DFT results

In experiments on Ga0.75Al0.25N (alloy, P63mc), the band gap is 3.95 eV (film, 106 nm, 300 K, spectroscopic ellipsometry). PBE0@PBE predicts that ordered Ga0.75Al0.25N (P-43m, no. 215) (+1% (001) biaxial strain) has a theoretical band gap of 4.18 eV.

As measured, NaBiS2 (alloy, Fm-3m) has a band gap of 1.4 eV (nanostructure, optical absorption). PBEsol gives NaBiS2 (sodium bismuth sulfide) (I41/amd, no. 141) (+1% (001) biaxial strain) a theoretical band gap of 0.80 eV.

PBE gives Ba2ZnN2 (I4/mmm) a theoretical band gap of 0.41 eV.

HSE06@PBE predicts that GaAl4P5 (Imm2) has a theoretical band gap of 2.28 eV.

HSE06@PBE gives ordered Ge0.125Si0.875 (I-42m, no. 121) a theoretical band gap of 1.04 eV.

PBEsol gives MnNiP (P-62m, no. 189) (-0.8% (11-20) biaxial strain) a theoretical band gap of 0.00 eV.

In experiments on CdS (greenockite, P63mc), the band gap is 2.4 eV. GW (G0W0 from PBEsol) predicts that rock-salt CdS (Fm-3m) has a theoretical band gap of 0.85 eV.

PBEsol gives Pb2ZrTiO6 (PZT 50/50) (P4mm, no. 99) (-1.5% (001) biaxial strain) a theoretical band gap of 2.31 eV.